Simulation summary

Crystal	Space group	System	experiment	Theory	Remark	Result
SrSi2 (strontium disilicide)	Fddd, no. 70	-	SrSi2 (phase not stated): density = 3.35 g/cm³ (cubic)	r²SCAN	-	a 6.290 Å; cell length b 6.297 Å; c 13.83 Å; mass density 3.487 g/cm^3; average distance from each atom to its closest neighbor 2.613 Å; mean nearest-neighbour (NN) distance of strontium for a coordination number of 12 3.302 Å
GeSiCSn	P3m1	B substituting for C, 25% B	-	PBE	-	a 3.740 Å; c 6.338 Å; average nearest-neighbor distance at the doped site 1.980 Å; volume change per atom 1.039 %
WNbSe4	P-6m2, no. 187	-	-	PBE+D3(BJ)	-	a 3.348 Å; c 12.66 Å
InC	P63/mmc	-	-	PBEsol	-	a 3.832 Å; c 4.987 Å; mass density 6.640 g/cm^3; average distance from each atom to its closest neighbor 2.213 Å; shortest interatomic distance d_min 2.213 Å
NbScC2	R-3m, no. 166	-	-	PBEsol	-	a 3.175 Å; c 15.78 Å; mass density 5.852 g/cm^3; average distance from each atom to its closest neighbor 2.236 Å; shortest interatomic distance d_min 2.215 Å
Cu6NiPt	P4/mmm, no. 123	-	-	PBEsol	-	a 3.620 Å; c 7.153 Å
MoW3	Cmmm, no. 65	Cr_Mo, Cr doping level: 25%	-	PBE	-	a 3.163 Å; cell length b 4.473 Å; c 8.949 Å; average nearest-neighbor distance at the 8-coordinate dopant site 2.723 Å; volume change per atom -1.403 %
Cd2MgSeTe2	Cm, no. 8	-	-	r²SCAN	-	a 14.93 Å; cell length b 4.520 Å; c 6.353 Å; mass density 4.988 g/cm^3; average distance from each atom to its closest neighbor 2.679 Å; lattice parameter β (conventional cell) 115.0 °
SnGe2S2Te	P3m1, no. 156	-	-	PBE	-	a 4.048 Å; c 10.57 Å; mass density 5.043 g/cm^3; average distance from each atom to its closest neighbor 2.722 Å; mean nearest-neighbour (NN) distance of sulfur for a coordination number of 3 2.674 Å
Pd4GeSi	P-6, no. 174	-	-	r²SCAN	-	a 6.586 Å; c 6.990 Å; mass density 9.986 g/cm^3; average distance from each atom to its closest neighbor 2.497 Å; mean nearest-neighbour (NN) distance of germanium for a coordination number of 9 2.629 Å
AlIn5N6	P3m1, no. 156	-	-	PBE	-	a 3.503 Å; c 17.12 Å
AlN (aluminum nitride)	-	Fe_Al, (0001)-oriented, in-plane biaxial strain of -0.5%, 1 of 18 sites doped	-	PBEsol	-	a 3.098 Å; c 5.015 Å; average nearest-neighbor distance at the 4-coordinate dopant site 1.946 Å; volume change per atom 0.334 %
LiNaC2	Imm2, no. 44	-	-	PBE	-	a 4.080 Å; cell length b 5.080 Å; c 5.990 Å; mass density 1.443 g/cm^3; average distance from each atom to its closest neighbor 1.822 Å; shortest interatomic distance d_min 1.262 Å
NaNbO3 (sodium niobate)	R3c, no. 161	-	a = 5.486, c = 13.73 Å (84 K, diffraction); NaNbO3 (orthorhombic, Pbcm): density = 4.55 g/cm³	LDA	-	a 5.422 Å; c 13.58 Å; mass density 4.724 g/cm^3; average distance from each atom to its closest neighbor 1.984 Å; shortest interatomic distance d_min 1.895 Å
TiW3C2N2	P3m1	P substituting for C (next to 6 W), 1 in 8	-	PBEsol	-	a 2.911 Å; c 11.32 Å; average nearest-neighbor distance at the 6-coordinate dopant site 2.288 Å; volume change per atom 2.687 %
VTiSi2	Immm, no. 71	-	-	PBEsol	-	a 3.415 Å; cell length b 4.230 Å; c 7.428 Å; mass density 4.798 g/cm^3; average distance from each atom to its closest neighbor 2.515 Å; shortest interatomic distance d_min 2.508 Å
ZrHfSi2O8	I-4m2, no. 119	Ge_Si (site 2 of 2), on 1 of 6 sublattice sites	-	PBEsol	-	a 6.625 Å; c 6.035 Å; volume change per atom 1.344 %
CoVSi	Pnma, no. 62	-	a = 5.954, b = 3.596, c = 6.856 Å (293 K, diffraction, on the paper's own axes)	PBE	-	a 5.969 Å; cell length b 3.563 Å; c 6.840 Å; mass density 6.299 g/cm^3; average distance from each atom to its closest neighbor 2.340 Å; shortest interatomic distance d_min 2.251 Å
demicheleite-(I) (bismuth sulfoiodide)	-	-	a = 8.46, b = 4.14, c = 10.15 Å (diffraction, on the paper's own axes)	r²SCAN+D3(BJ)	-	a 8.598 Å; cell length b 4.173 Å; c 10.40 Å
MoWSSe3	P3m1, no. 156	Br_S, on 1 of 4 sublattice sites	-	rev-vdW-DF2	-	a 3.271 Å; c 12.95 Å; average nearest-neighbor distance at the 3-coordinate dopant site 2.645 Å; volume change per atom 0.751 %
GaSb (gallium antimonide)	-	Zn_Ga, on 1 of 16 sublattice sites	-	PBE	-	a 6.209 Å; average nearest-neighbor distance at the 4-coordinate dopant site 2.649 Å; volume change per atom -0.444 %
CoNiSi4	R-3m	-	-	LDA	-	a 3.751 Å; c 18.40 Å
TaHfSe3Te	Pm, no. 6	Y_Hf (next to 6 Se), Y doping level: 12.5%	-	r²SCAN+D3(BJ)	doubtful: the cells may differ in a second way, such as a distortion that only some of them made, so their differences needn't come from the stated change	a 6.416 Å; cell length b 3.668 Å; c 12.78 Å; volume change per atom 1.799 %
CdPb3SeTe3	Amm2, no. 38	-	-	PBEsol	-	a 4.509 Å; cell length b 12.21 Å; c 9.145 Å; mass density 7.885 g/cm^3; average distance from each atom to its closest neighbor 2.915 Å; mean nearest-neighbour (NN) distance of cadmium for a coordination number of 4 2.896 Å